Formula & Symmetry & Case & Method & Remark & Result & observed \\
\hline
CaNiCl4 & I4/mcm & - & GGA-PBEsol & - & atomic volume 21.3 Å³ per atom & - \\
Al₄In₂N₅Sb & P3m1, #156 & - & SCAN+rVV10 & - & N(E) within ~0.4 eV of EF 0.113 states/eV per atom & - \\
Ga₃Pt₅ & Pbam, #55 & - & r²SCAN+SOC & - & atomic volume 14.8 Å³ per atom & Ga3Pt5 (Cmmm): volume = 14.74 Å³/atom (diffraction) \\
Ni₆PtFe₅ & Immm, #71 & - & r²SCAN & - & net spin moment 1.59 μB per atom & - \\
C₂H₇N₃O₂ & P1̄, #2 & (010) biaxial strain, ε = -1.2% & r²SCAN & - & electron effective mass 3.36 m₀ & - \\
AgSbSn & R3̄m, #166 & - & GGA-PBEsol & - & ρ_calc 7.614 g/cm^3; mean nearest-neighbour distance 2.896 Å; lattice parameter a 4.750 Å; lattice parameter c 23.33 Å; mean distance between the silver site and the 8 closest atoms 2.912 Å & - \\
MgRb₂IBr₃ & Immm, #71 & under 3 GPa & GW (G0W0 from HSE06) & - & calculated E_gap 6.22 eV & - \\
Cu₃Pt₂CoMn₂ & Amm2, #38 & - & PET-OMat-S (machine-learned potential) & without LO-TO splitting & top zone-centre optical mode 239 cm^-1 & - \\
ZnCuPt₂ & Pmmm, #47 & - & DFT-LDA & doubtful: it includes the strain energy of another functional's geometry & energy relative to the I4/mmm phase 7.17 meV atom⁻¹ & - \\
MnTiF6 & Fm-3m & -1.5% biaxial strain in the (111) plane & GGA-PBEsol & - & maximum spin magnetic moment on a single atom 4.513 μ_B; magnetocrystalline anisotropy energy (MAE, easy axis positive) 0.000 meV atom⁻¹; Ku 0.003 MJ/m³; E_strained − E_unstrained 1.842 meV atom⁻¹; average in-plane stress (σxx + σyy)/2 (tensile > 0) -1.070 GPa & - \\
K4NaLiB2P4 & Cm & at 3 GPa & SCAN & - & harmonic average of the effective mass of holes over crystal directions 1.075 m₀; median ħω of optical transitions 4.732 eV & - \\
MoTiVS₆ & P3m1, #156 & - & rVV10 & doubtful: the average over energy may be far from the value at the Fermi level itself, and can even change the other way & N(E) within ~0.2 eV of EF 0.376 states/eV per atom & - \\
MoBa₃O₆ & C2/m, #12 & - & HSE & - & calculated direct band gap 3.786 eV; harmonic average of the effective mass of holes over crystal directions 1.750 m₀ & - \\
Sn5Pb4Si & Cm & - & GGA-PBEsol & - & atomic volume 35.6 Å³ per atom & - \\
Re₃Se₂Te₄ & P6̄m2, #187 & - & HSE & - & N(E) within ~0.2 eV of EF 0.388 states/eV per atom; spin polarization P close to the Fermi level 84.96 %; maximum spin magnetic moment on a single atom 0.976 μ_B & - \\
Ru₂Mo₃V₄ & P3̄m1, #164 & under 2 GPa & AM05 & - & atomic volume 13.7 Å³ per atom & - \\